First-principles data

Ag1 Bi6 Co1 (space group R3̄) by HISS+SOC → calculated band gap 0.00 eV
Bi1 N2 U2 (space group I4/mmm), +2.4% biaxial strain in the (001) plane by PBEsol → strain normal to the (001) plane -2.380 %
Se1 Te2 Zn3 (space group C222), -1.5% biaxial strain in the (001) plane by PBEsol → volume 22.9 Å³/atom
O6 Ru1 Sr3 (space group C2/m) by PBEsol → formation energy -2.21 eV/atom
Co1 Ni1 Rh1 V1 (space group Pmmm) by PBEsol (remark: without LO-TO splitting) → highest zone-center phonon 271 cm-1
Ge1 Mg2 O4 (space group Imma) by LAK (remark: doubtful: it includes the strain energy of another functional's geometry) → formation energy -2.62 eV/atom
B4 Nb1 (space group Immm) by PBEsol (remark: without LO-TO splitting) → highest zone-center phonon 822 cm-1
Cu1 In1 O6 Si2 (space group R3) by PBEsol → volume 9.8 Å³/atom
Ni1 Pt2 Ta1 (space group I4/mmm) by MACE-MPA-0 (machine-learned potential) → lowest optical phonon at the zone centre (negative if imaginary) 106.7 cm⁻¹
ordered Ni₃Si₀.₅Ge₀.₅ (space group P4/mmm), +2% uniaxial strain along [100] by r²SCAN → volume 10.8 Å³/atom
Al1 N4 P1 Zn2 (space group I4̄) by HSE06 → volume 10.4 Å³/atom
inverse Heusler Mn₂CoAl (space group F4̄3m) by SevenNet-0 (machine-learned potential) → formation energy -0.24 eV/atom
In1 Ir7 (space group Fm3̄m) by LDA (remark: doubtful) → density of states within about 0.2 eV of the Fermi level 0.746 states/eV per atom
ordered Y₂Hf₁.₅Zr₁.₅O₉ (space group Cm), at 7.5 GPa by r²SCAN (remark: doubtful) → hole mass (harmonic mean over directions) 1.297 m_e
Zr3GaN (space group Cmcm) by r²SCAN → volume 17.2 Å³/atom
Co2Au2GaSb (space group P-6m2) by RPA@PBEsol (remark: doubtful: it includes the strain energy of another functional's geometry) → formation energy 0.14 eV/atom
Cl6 In1 Y1 (space group C2/c) by PET-MAD-S 1.6+D3(BJ) (machine-learned potential) → shear modulus (Hill average) 7.86 GPa, Young's modulus (Hill average) 19.94 GPa, highest zone-centre vibration of the computed cell 283.5 cm⁻¹, energy relative to the C2 order -3.156 meV/atom, Poisson's ratio (Hill average) 0.269
Si1 Ta1 Ti1 (space group P4/nmm) by mBEEF → volume 16.2 Å³/atom
Mn1 S2 Te1 (space group R3̄m), +1% biaxial strain in the (0001) plane by LDA → magnetic moment 0.48 μB/atom
2H-TaS₂ by RPA@r²SCAN → energy relative to the Fmm2 structure -5.31 meV/atom
Na5InF8 (space group C2/m) by LDA (remark: doubtful: it includes the strain energy of another functional's geometry) → formation energy -2.93 eV/atom
Al1 Rh2 V1 (space group Fm3̄m) by r²SCAN+SOC → magnetic moment 0.48 μB/atom
Ag1 Sc1 Se2 (space group P3m1) by PBEsol → elastic constant C13 57.36 GPa, elastic constant C33 107.1 GPa, elastic constant C44 11.39 GPa, Poisson's ratio (Hill average) 0.385, longitudinal speed of sound in a polycrystal 4.019 km/s, transverse speed of sound in a polycrystal 1.741 km/s
C3 Ga4 (space group R3̄m) by SCAN (remark: doubtful: it includes the strain energy of another functional's geometry) → formation energy 0.50 eV/atom
CdI2-type SiS₂, at 8 GPa by LDA → volume 15.2 Å³/atom [experiment: SiS2 (I-42d) at ambient pressure: volume = 21.34 Å³/atom (diffraction)]
Hf1 Pb1 Se3 (space group Amm2) by r²SCAN → formation energy -1.00 eV/atom
ordered K₀.₂₅Rb₀.₇₅LiTe (space group Fmm2) by PBEsol+D4 → volume 30.1 Å³/atom
ordered Ba₀.₅Sr₀.₅LaNO (space group R3m), R3m order with 10% unlike pairs by HSE06 → energy relative to the R3m order with 40% unlike pairs 46.06 meV/atom
MoRuIrO6 (space group P3m1), -2.4% biaxial strain in the (0001) plane by r²SCAN → magnetic moment 0.24 μB/atom
perovskite BaSnO₃, at 2 GPa by r²SCAN → lattice constant a 4.119 Å, density 7.226 g/cm³, mean distance to the nearest neighbour 2.230 Å, mean distance from the Sn site to its 6 nearest neighbours 2.059 Å [experiment: BaSnO3 (cubic, Pm-3m) at ambient pressure: a = 4.117 Å, density = 7.24 g/cm³ (298 K)]
Al2 Co2 Cu1 Hf1 Ir2 (space group P4̄m2), +3% biaxial strain in the (001) plane by PET-OMAD-S (machine-learned potential) → volume 13.6 Å³/atom
Be1 Mn1 Se1 Te1 (space group P3m1) by HSE06 → magnetic moment 1.25 μB/atom